Calculated properties

| compound | space group | system | measured | method | result |
|---|---|---|---|---|---|
| CoAgAl2 | Fm-3m | - | - | r2SCAN | bulk elastic modulus 149 GPa |
| zinc-blende CdSe | F-43m | at 3 GPa | CdSe (F-43m): Young's modulus = 53 GPa (film, on GaSb (211)B substrate, nanoindentation); CdSe (P63mc) at ambient pressure: shear modulus = 15.29 GPa (polycrystal, 295 K, from pulse-echo speeds of sound) | PBEsol | G_VRH 13.28 GPa; VRH Young's modulus 37.34 GPa; C11 75.19 GPa; C12 61.05 GPa; C44 20.24 GPa |
| AuLaSb2 | P4/nmm | - | - | PBEsol | C44 34.91 GPa; Poisson's ratio (Hill) 0.302; longitudinal sound speed in the polycrystalline material 3.561 km s⁻¹; polycrystalline transverse sound velocity 1.897 km s⁻¹; θ_D from elastic constants 215.1 K |
| In2Li3 | R-3m | - | - | PBEsol | calculated bandgap 0.00 eV |
| Ta2Si | I4/mcm | at 8 GPa | - | r2SCAN | volume 15.5 Å³/atom |
| hcp Y | - | - | - | revPBE | mean density of states in a window of roughly ±0.2 eV centred on E_F 2.026 states/eV per atom |
| B1 MgO | - | biaxial ε_∥ = -1.2%, (001) plane | unstrained MgO (Fm-3m): volume = 9.35 Å³/atom (300 K, diffraction) | rigid-ion Morse (force field) | volume 9.4 Å³/atom |
| AuIn2 | Fm-3m | -1% uniaxial strain along [110] | unstrained AuIn2 (Fm-3m): volume = 22.91 Å³/atom (diffraction) | PET-MAD-S 1.6 (machine-learned potential) | volume 23.6 Å³/atom |